formula	symmetry	case	experimental value	theory	remark	result
SnSiO4	P21/c	on the lattice of SnGeO4	-	PBE	-	average nearest-neighbor distance ⟨dNN⟩ 1.872 Å; average nearest-neighbor distance at the 6-coordinate Si site 1.896 Å
CsNC	No. 38	-	-	HSE03	-	computed E_gap 5.5 eV
tetragonal perovskite PbTiO3	-	under biaxial strain of -1% in the (001) plane	-	PBE0	-	computed Eg^dir 4.533 eV
Ti4CN3	No. 12	-	-	PET-MAD-S 1.6 (machine-learned potential)	-	bulk modulus K 255 GPa
FeCoNi2	No. 216	-	-	PBE	-	total magnetic moment per atom 1.4 μB/atom
L12 LuAl3	No. 221	under biaxial strain of +2% in the (001) plane	-	PBE	-	min. optical phonon freq. at Γ (imag. as negative) 148.8 cm^-1
As2GaAlN4	P3m1	-	-	r²SCAN	-	average volume per atom 15 Å³ per atom
FeCo2Mn	C2/m	-	-	PBEsol	-	average volume per atom 11 Å³ per atom
wurtzite InSb	-	-	-	PBEsol	-	min. optical phonon freq. at Γ (imag. as negative) 27.95 cm^-1
IrCo	No. 194	-	-	rSCAN	not the ground state; doubtful: the k-mesh, or the interpolation on it, may be too coarse	density of states within about 0.2 eV of the Fermi energy 0.850 states/eV per atom; Fermi velocity averaged over the Fermi surface 3.883 10⁵ m/s; spin polarisation of the electronic states near the Fermi level -51.49 %
SnZnSi2O6	C2/c	+1.5% biaxial strain in the (100) plane	-	HSE06@PBE	-	computed E_gap 4.2 eV
B1 InN	-	-	-	LDA	-	isotropic shear modulus μ (Hill approximation) 109.6 GPa; Hill-averaged Young's modulus 275.4 GPa; C11 305.5 GPa; C12 130.3 GPa; C44 127.3 GPa; Voigt-Reuss-Hill Poisson ratio ν_VRH 0.257
ScInN2	No. 166	+3% [1-100] uniaxial strain	-	PBEsol	-	total energy per atom referenced to zero strain 10.14 meV atom⁻¹; axial stress under uniaxial loading (tensile positive) 8.826 GPa
Li2MnCr3O8	No. 186	-	-	r²SCAN	-	max. atomic spin moment ms 3.212 μB
Na3ScCl6	No. 14	under biaxial strain of -1.6% in the (001) plane	-	PBE	-	computed Eg^dir 4.074 eV
Ni4SiGe3	Cm	-2.4% uniaxial strain along [100], other dimensions held	-	optB88-vdW	-	density of states within about 0.2 eV of the Fermi energy 0.365 states/eV per atom
TaC	No. 160	-	TaC (Fm-3m): formation enthalpy -144.1 kJ/mol (298 K)	PBEsol	-	formation enthalpy 0.0 eV atom⁻¹
TiCoCu2Al2	No. 38	-	-	PET-OMat-S (machine-learned potential)	-	isotropic shear modulus μ (Hill approximation) 32.83 GPa; Hill-averaged Young's modulus 91.01 GPa; Voigt-Reuss-Hill Poisson ratio ν_VRH 0.386; aggregate compressional wave velocity VP 5.416 km s⁻¹; transverse elastic wave velocity in the polycrystal 2.334 km s⁻¹; θD from the mean sound velocity 332.1 K
Ag2PbAsI	No. 156	-	-	HSE06	-	computed Eg^dir 1.032 eV
arsenolite (As2O3)	-	-	-	CHGNet 0.3.0+D3(BJ) (machine-learned potential)	-	min. optical phonon freq. at Γ (imag. as negative) -51.41 cm^-1
B2AsSb	No. 160	-	-	PET-OMat-S (machine-learned potential)	-	formation enthalpy 0.3 eV atom⁻¹
L11 NiCu	No. 166	-	-	PBE	-	average volume per atom 11 Å³ per atom
Al3SbAs2	P3m1	-	-	PET-OMAD-S (machine-learned potential)	-	bulk modulus K 61 GPa
MgZn4O5	No. 82	under biaxial strain of +1% in the (001) plane	-	PBEsol	-	average volume per atom 12 Å³ per atom
ScZnInO4	No. 160	-	-	MACE-MPA-0 (machine-learned potential)	-	formation enthalpy -2.3 eV atom⁻¹
marcasite-type FeSe2	No. 58	+1.2% [010] uniaxial strain	unstrained FeSe2 (Pnnm): volume 16.51 Å³/atom (148 K, diffraction)	PBEsol	doubtful	average volume per atom 16 Å³ per atom
Au3Ag3Sn2	No. 38	under biaxial strain of -3.6% in the (001) plane	-	vdW-DF-cx	-	density of states within about 0.2 eV of the Fermi energy 0.308 states/eV per atom
AlB2-type YB2	No. 191	-	-	r²SCAN	without LO-TO splitting	highest phonon wavenumber at q = 0 (without LO–TO splitting) 614 cm^-1
NaCs3BrICl2	No. 123	-	-	PBEsol	-	average volume per atom 43 Å³ per atom
tetragonal SnO	-	under biaxial strain of +1.6% in the (100) plane	unstrained SnO (P4/nmm): volume 18.13 Å³/atom (296 K, diffraction)	PBE+D3(BJ)	-	average volume per atom 18 Å³ per atom
InGa2Al3Sb6	No. 157	-	-	PET-MAD-S 1.6 (machine-learned potential)	-	C44 21.70 GPa; Voigt-Reuss-Hill Poisson ratio ν_VRH 0.268; Vickers hardness predicted by an empirical model 4.067 GPa; aggregate compressional wave velocity VP 4.168 km s⁻¹; transverse elastic wave velocity in the polycrystal 2.346 km s⁻¹; θD from the mean sound velocity 249.7 K
V2IrB2	No. 58	-	-	PBE	-	lattice parameter a 7.174 Å; unit-cell parameter b 9.260 Å; lattice parameter c 3.098 Å